Experimentally, PbPd3 (Pm-3m) has a volume of 16.16 Å³/atom (diffraction). L12 PbPd3 was studied in BLYP, where its cell volume per atom equals 18.7 Å³/atom.
Experimentally, EuPO4 (P21/c) has a volume of 11.57 Å³/atom (diffraction). EuPO4 (P21/c) was studied in vdW-DF2, where its cell volume per atom equals 12.9 Å³/atom.
Experiment gives BaGa4Se7 (Pc) a volume of 26.01 Å³/atom (93 K, diffraction). monoclinic BaGa4Se7 (Pc, No. 7) was studied in PBE+D3, where its cell volume per atom equals 26.1 Å³/atom.
In experiments on Tl2O (R-3m), the volume is 22.51 Å³/atom (diffraction). Tl2O (R-3m) was studied in HSEsol, where its cell volume per atom equals 22.4 Å³/atom.